## B3Cd4O10Y (Cm)
GGA-PBE results
lattice constant a: 8.011 Å
lattice constant b: 15.924 Å
angle β between lattice vectors a and c: 100.21 degrees

## rhombohedral perovskite CsGeI3
BLYP results
remark: it relaxed far from the starting structure
lattice constant a: 8.781 Å
lattice parameter c: 12.987 Å
lab value: a = 8.358, c = 10.61 Å (293 K, diffraction)

## CsLiSO4 (Pnma)
MS2 results
lattice constant a: 8.731 Å
lattice constant b: 5.446 Å
lattice parameter c: 9.549 Å
lab value: a = 8.809, b = 5.449, c = 9.444 Å (diffraction, on the paper's own axes)

## CsYHgSe3 (Cmcm)
GGA-PBEsol results
lattice constant a: 4.213 Å
lattice constant b: 15.872 Å
lattice parameter c: 10.931 Å
lab value: a = 4.223, b = 15.839, c = 10.997 Å (153 K, diffraction, on the paper's own axes)